Calculated properties

We ran r2SCAN on Fe2Ga3Mn4 in I4/mmm, No. 139 and found that its ΔE_f is -0.08 eV per atom. When CoO8W2Y in P1, No. 1 is calculated with r2SCAN+U, the ΔE_f is -2.44 eV per atom. We ran r2SCAN on D88 Si3Zr5 and found that its ΔE_f is -0.87 eV per atom. Experiment gives it a formation enthalpy of -147 kcal/mol, or -0.797 eV/atom (298 K). We ran r2SCAN on IO4PSr2 in P21/c, No. 14 and found that its ΔE_f is -2.96 eV per atom. We ran r2SCANh on pyrite-type platinum diantimonide and found that its ΔE_f is -0.59 eV per atom. In the lab, PtSb2 (Pa-3) shows a formation enthalpy of -161 kJ/mol (at 298 K, by direct synthesis calorimetry). We ran r2SCAN+U on Au2BaO4 in I41/a, No. 88 and found that its ΔE_f is -1.30 eV per atom. We ran r2SCAN on MgCu2-type Al2Sc and found that its ΔE_f is -0.53 eV per atom. In the lab, it shows a formation enthalpy of -141.6 kJ/mol (reaction calorimetry). When As2MgZn2 in P-3m1, No. 164 is calculated with r2SCAN+rVV10, the ΔE_f is -0.43 eV per atom.